Benchmark for Eu2O2(SO4) (C2/c)

Volume
- calculated, r2SCAN+rVV10: 12.27 Å³/atom
- calculated, r2SCAN: 12.44 Å³/atom
- calculated, HSE06: 12.42 Å³/atom
- calculated, PBE0: 12.41 Å³/atom
- calculated, HSEsol: 12.04 Å³/atom
- calculated, vdW-DF-cx: 12.36 Å³/atom
- calculated, PBE: 12.86 Å³/atom
- calculated, BLYP: 13.32 Å³/atom
- calculated, optB86b-vdW: 12.48 Å³/atom
- calculated, PBEsol: 12.23 Å³/atom
- calculated, rev-vdW-DF2: 12.51 Å³/atom
- calculated, LDA: 11.76 Å³/atom
- calculated, PBE+D3: 12.53 Å³/atom
- calculated, r2SCAN+D3: 12.31 Å³/atom
- experiment: 12.36 Å³/atom (diffraction)

Debye temperature
- calculated, RPBE: 317 K
- calculated, PBE0: 394 K
- calculated, PBE: 346 K
- calculated, HSE06: 393 K
- calculated, AM05: 362 K
- calculated, HSEsol: 411 K
- calculated, r2SCAN+rVV10: 401 K
- calculated, LDA: 397 K
- calculated, PBE+D3: 365 K
- calculated, r2SCAN0: 413 K
- calculated, PBEsol: 373 K
- calculated, r2SCANh: 405 K
- calculated, r2SCAN: 390 K
- calculated, revPBE+D3: 363 K
- experiment: 360 K (powder, calorimetric, common value for Y, La and Eu compounds, +/-50 K, heat-pulse calorimetry)